Calculations on monoclinic AgScIr₂O₆ [C2/m] with DFT (r2SCAN) yield a V/N of 14.9 Å3/atom.

With r²SCAN+rVV10, we obtain for monoclinic Bi₂O(SO₄) [C2/m] a computed VBM–CBM gap of 0.41 eV.

With r²SCAN+rVV10, we obtain for orthorhombic Ag₂SiO₃ (silver metasilicate) [P2₁2₁2₁] a theoretical density of 6.11 g/cm3, an energy relative to competing phases of 9 meV per atom and a cohesion energy of 4.88 eV atom⁻¹. In the lab, it shows a density of 6070 kg/m³ (orthorhombic).

Calculations on tetragonal MgV₄Pd₂ [I4/mmm] (double counting: fixed, bands: pbesol, kelvin: 600) with PBEsol+DMFT at 600 K with a fixed double counting, paramagnetic yield a PM-state E_gap (DMFT) of 0.0 eV, a ratio of the DMFT effective mass to the band mass of 1.30, a Sommerfeld coefficient γ per formula unit from DMFT of 19.6 mJ/(mol K²), a largest PM-state long-lived site magnetic moment along one axis calculated with DMFT of 0.41 μ_B and a max. local √⟨m_z²⟩ (DMFT) of 2.00 μ_B.

With DFT (r2SCAN), we obtain for triclinic In₇Pa₃O₁₈ [P-1] an E_form of -2.52 eV atom⁻¹.

Calculations on Re2Ru3Os3Ir4 [Amm2] with DFT (r2SCAN) yield a shear modulus of 233 GPa and a Young's modulus of 584 GPa.

Calculations on MnFe3F10 [P1] with r²SCAN+U yield a theoretical density of 3.70 g/cm3 and an energy relative to competing phases of 29 meV per atom.

Calculations on tetragonal Sr₂GaCrPO₃ [P4/nmm] with DFT (r2SCAN) yield a theoretical density of 5.17 g/cm3, an energy relative to competing phases of 76 meV per atom, a cohesion energy of 4.84 eV atom⁻¹ and a DOS at EF of 0.19 per eV per atom.

With DFT (r2SCAN), we obtain for rhombohedral GdBiO₃ [R-3] a theoretical density of 8.66 g/cm3, an energy relative to competing phases of 81 meV per atom and a cohesion energy of 5.42 eV atom⁻¹.

Calculations on orthorhombic KVO₃ (potassium metavanadate) [Pbcm] with DFT (r2SCAN) yield a V/N of 15.7 Å3/atom. Experimentally, it has a volume of 15.87 Å³/atom (diffraction).

With DFT (r2SCAN), we obtain for trigonal Mg₆Sc₅Ti₇S₂₄ [P-3m1] an E_form of -1.78 eV atom⁻¹.

With DFT (r2SCAN), we obtain for trigonal Co₂RhSi [P-3m1] a V/N of 12.1 Å3/atom.

With r²SCAN+rVV10, we obtain for LaSi3As5 [P1] a net magnetization of 0.00 μB/atom.

Calculations on triclinic Cd₅Mn₂Fe₈Ga₆S₂₈ [P1] with DFT (r2SCAN) yield a V/N of 22.4 Å3/atom.

With DFT (r2SCAN), we obtain for tetragonal GdTi₄Fe₅ [P4/m] a highest magnetic moment on any atom of 7.40 μ_B, a magnetization of 0.20 T and a magnitude of the spin polarization at the Fermi level of 42 %.

With DFT (r2SCAN), we obtain for monoclinic NaRh₂NbO₆ [C2/m] a theoretical density of 5.16 g/cm3, an energy relative to competing phases of 120 meV per atom and a cohesion energy of 5.24 eV atom⁻¹.

Calculations on PdGa2O3 [Cm] with DFT (r2SCAN) yield a theoretical density of 7.16 g/cm3, an energy relative to competing phases of 67 meV per atom, a cohesion energy of 4.72 eV atom⁻¹ and a DOS at EF of 0.20 per eV per atom.

Calculations on Ba2LaSc2AlO8 [Pmc21] with DFT (r2SCAN) yield a V/N of 14.3 Å3/atom.

With HSE06+D3, we obtain for claudetite (arsenic trioxide) [P2₁/c] a computed direct gap Eg^dir of 5.03 eV, a theoretical density of 4.15 g/cm3 and an energy relative to competing phases of 8 meV per atom. In experiments on it, the band gap is 4.0 eV (monoclinic) and the density is 4020 kg/m³ (monoclinic (claudetite II)).

Calculations on Fe5N [P-6m2] with DFT (r2SCAN) yield a theoretical density of 7.32 g/cm3, an energy relative to competing phases of 203 meV per atom, a cohesion energy of 4.56 eV atom⁻¹ and a DOS at EF of 0.86 per eV per atom.

With DFT (r2SCAN), we obtain for triclinic Sr₃La₂As₄ [P1] a computed VBM–CBM gap of 0.61 eV.

Calculations on tetragonal Rb₄K₂Zr₂Se₂BrClF₈ [P4mm] with DFT (r2SCAN) yield an incompressibility of 23 GPa.

Calculations on antiperovskite MgCo₃C with DFT (r2SCAN) yield a theoretical density of 6.62 g/cm3, an energy relative to competing phases of 53 meV per atom, a cohesion energy of 4.65 eV atom⁻¹ and a DOS at EF of 0.38 per eV per atom.

Calculations on hexagonal MnFe₃In₃GaO₁₂ [P6₃/mmc] with r²SCAN+U yield a theoretical density of 6.02 g/cm3 and an energy relative to competing phases of 38 meV per atom.